When zinc metastannate (R32) (under 7.5 GPa) is calculated with MACE-MPA-0 (machine-learned potential), the volume is 11.3 Å³/atom.

We ran PBEsol on SrPbTi2O6 (I-42m) (-0.5% biaxial strain in the (001) plane) and found that its strain normal to the (001) plane is 0.414 %.

When rutile-type ZrO2 (P42/mnm) (+1% biaxial strain in the (001) plane) is calculated with rigid-ion Morse (force field), the volume is 13.0 Å³/atom. When unstrained ZrO2 (P21/c) is measured, the volume is 11.73 Å³/atom (298 K, diffraction).

When NaFe4Sb12 (Im-3) is calculated with PBE, the volume is 22.9 Å³/atom.

We ran r2SCAN on AgNaClBr (R3m) (+3% equibiaxial strain in (0001)) and found that its calculated band gap is 2.81 eV.

We ran PBE on a sheet of aluminum antimonide (+1.5% in-plane uniaxial strain perpendicular to the shortest lattice vector) (remark: doubtful) and found that its energy relative to the unstrained cell is -0.974 meV/atom.

When dolomite-type BaB$_2$TiO$_6$ is calculated with r2SCAN, the calculated smallest direct gap is 2.899 eV.

When W$_2$VHfSi$_4$ (Pmm2) (fixed HfTiW$_2$Si$_4$ cell) is calculated with AM05, the density of states within about 0.2 eV of the Fermi level is 0.559 states/eV per atom.

We ran SevenNet-0 (machine-learned potential) on SnCuAg$_2$ (P3m1) and found that its lowest optical phonon at the zone centre (negative if imaginary) is 40.25 cm⁻¹.

We ran PET-MAD-S 1.6 (machine-learned potential) on InGa2Sb2As (Cm) and found that its elastic Debye temperature is 245.9 K.

When AlInO$_3$ (R32) is calculated with LDA (remark: doubtful), the hole mass (harmonic mean over directions) is 1.857 m_e.

When tetragonal tungsten trioxide (P4/nmm) (-3% equibiaxial strain in (001)) is calculated with PBE (remark: doubtful), the mean electron mass is 0.26 m_e. As measured, unstrained WO3 (P21/c) has an electron mass of 0.9 m_e (298 K, approximate value).